Simulation summary

## ordered PtNiGe₀.₅Si₁.₅ (Pm)
PET-OMat-S (machine-learned potential) results
remark: without LO-TO splitting
highest optical phonon frequency at Γ: 387 cm⁻¹

## BAl₃Sb₂As₂ (Amm2)
PBE+D4 results
remark: without LO-TO splitting
highest optical phonon frequency at Γ: 499 cm⁻¹

## CsLiMn₃O₆ (C2)
SevenNet-0+D3(BJ) (machine-learned potential) results
remark: without LO-TO splitting
highest optical phonon frequency at Γ: 561 cm⁻¹

## BaFCl (P4/nmm), (100) in-plane biaxial strain of -1.5%, no out-of-plane cell relaxation
GGA-PBEsol results
remark: without LO-TO splitting
highest optical phonon frequency at Γ: 293 cm⁻¹

## wurtzite cadmium selenide (P6₃mc)
PET-OMat-S+D3(BJ) (machine-learned potential) results
remark: without LO-TO splitting
highest optical phonon frequency at Γ: 186 cm⁻¹

## SnSi₅C₆ (P31m)
r²SCAN results
remark: without LO-TO splitting
highest optical phonon frequency at Γ: 876 cm⁻¹

## ordered Si₀.₁₂₅Ge₀.₈₇₅ (P3m1), uniaxially strained by -4.5% along [0001], zero transverse strain
GFN1-xTB (tight binding) results
remark: without LO-TO splitting
highest optical phonon frequency at Γ: 350 cm⁻¹

## WSe3 (P-421m)
PET-MAD-S 1.6 (machine-learned potential) results
remark: doubtful; without LO-TO splitting
highest optical phonon frequency at Γ: 357 cm⁻¹

## B₂PN, freestanding sheet, under an in-plane biaxial strain of -1.5%
WC results
remark: without LO-TO splitting
highest optical phonon frequency at Γ: 1315 cm⁻¹

## B2 nickel monoaluminide (Pm3̄m)
r2SCAN+rVV10 results
remark: without LO-TO splitting
highest optical phonon frequency at Γ: 314 cm⁻¹

## Lu2S2Se (P-3m1)
PBE+D3(BJ) results
remark: without LO-TO splitting
highest optical phonon frequency at Γ: 293 cm⁻¹

## ordered MoS₁.₅Te₀.₅ (P3m1), -0.75% axial strain in the [0001] direction
PET-OMat-S+D3(BJ) (machine-learned potential) results
remark: without LO-TO splitting
highest optical phonon frequency at Γ: 447 cm⁻¹

## HfMoN₂ (P6̄m2), (0001) in-plane biaxial strain of +2%, no out-of-plane cell relaxation
r²SCAN results
remark: without LO-TO splitting
highest optical phonon frequency at Γ: 465 cm⁻¹

## galena (lead sulfide) (Fm3̄m), +1.5% axial strain in the [001] direction
GGA-PBEsol results
remark: without LO-TO splitting
highest optical phonon frequency at Γ: 77 cm⁻¹
measured: unstrained PbS (Fm-3m): highest zone-centre phonon = 65.04 cm⁻¹ (300 K, zone-centre TO phonon)

## TaNbP2 (P-6m2)
PET-OMat-S (machine-learned potential) results
remark: without LO-TO splitting
highest optical phonon frequency at Γ: 407 cm⁻¹

## rock-salt silver iodide
PBE+D3(BJ)+SOC results
remark: without LO-TO splitting
highest optical phonon frequency at Γ: 70 cm⁻¹
measured: AgI (P63mc): highest zone-centre phonon = 112 cm⁻¹ (nanostructure, Raman scattering)

## 1T-platinum diselenide, under 3 GPa
PBE+D3(BJ) results
remark: without LO-TO splitting
highest optical phonon frequency at Γ: 220 cm⁻¹

## ordered K₀.₅Li₀.₅CuTe (P3̄m1)
PET-OMAD-S (machine-learned potential) results
remark: without LO-TO splitting
highest optical phonon frequency at Γ: 305 cm⁻¹

## A15 Ti₃Au, (001) in-plane biaxial strain of +1.6%, no out-of-plane cell relaxation
GGA-PBEsol results
remark: without LO-TO splitting
highest optical phonon frequency at Γ: 309 cm⁻¹

## marcasite-type ruthenium diarsenide (Pnnm), uniaxially strained by +1.5% along [010], zero transverse strain
SevenNet-0 (machine-learned potential) results
remark: without LO-TO splitting
highest optical phonon frequency at Γ: 220 cm⁻¹

## CuCdZn4O6 (Cm)
SevenNet-l3i5 (machine-learned potential) results
remark: without LO-TO splitting
highest optical phonon frequency at Γ: 513 cm⁻¹

## GeBi2Te4, sheet, +1% biaxial strain in its plane
PET-OMat-S (machine-learned potential) results
remark: without LO-TO splitting
highest optical phonon frequency at Γ: 144 cm⁻¹

## BaZr₃O₆ (R32)
SevenNet-l3i5 (machine-learned potential) results
remark: doubtful: it relaxed to a cell whose proportions differ from the given one's by over 8%; without LO-TO splitting
highest optical phonon frequency at Γ: 616 cm⁻¹

## Pb₂HfNbO₆ (P4/mmm)
MACE-MPA-0 (machine-learned potential) results
remark: without LO-TO splitting
highest optical phonon frequency at Γ: 628 cm⁻¹

## MgInAlO₄ (R3m)
GGA-PBE results
remark: without LO-TO splitting
highest optical phonon frequency at Γ: 686 cm⁻¹

## NaCl-type cesium bromide
PBEsol+D3(BJ) results
remark: without LO-TO splitting
highest optical phonon frequency at Γ: 89 cm⁻¹
measured: CsBr (Pm-3m): highest zone-centre phonon = 76.39 cm⁻¹ (measured phonon dispersion)

## BaHf3O6 (R32)
SevenNet-l3i5 (machine-learned potential) results
remark: doubtful: it relaxed to a cell whose proportions differ from the given one's by over 8%; without LO-TO splitting
highest optical phonon frequency at Γ: 621 cm⁻¹

## 2H-gallium antimonide
PET-OMat-S+D3(BJ) (machine-learned potential) results
remark: without LO-TO splitting
highest optical phonon frequency at Γ: 221 cm⁻¹
measured: GaSb (zinc blende, F-43m): highest zone-centre phonon = 225.6 cm⁻¹ (Raman scattering)

## ordered In₀.₅Al₀.₅P (P4̄m2), uniaxially strained by -3% along [001], zero transverse strain
GGA-PBEsol results
remark: without LO-TO splitting
highest optical phonon frequency at Γ: 434 cm⁻¹

## WO3 (Pm-3m), +1% biaxial strain in the (001) plane
GGA-PBEsol results
remark: without LO-TO splitting
highest optical phonon frequency at Γ: 560 cm⁻¹

## ordered Mg₀.₂₅Cd₀.₅Zn₀.₂₅S (P3m1)
SevenNet-l3i5 (machine-learned potential) results
remark: without LO-TO splitting
highest optical phonon frequency at Γ: 345 cm⁻¹

## Cs₂AuSbBr₆ (P4/mmm)
PET-MAD-S 1.6 (machine-learned potential) results
remark: without LO-TO splitting
highest optical phonon frequency at Γ: 149 cm⁻¹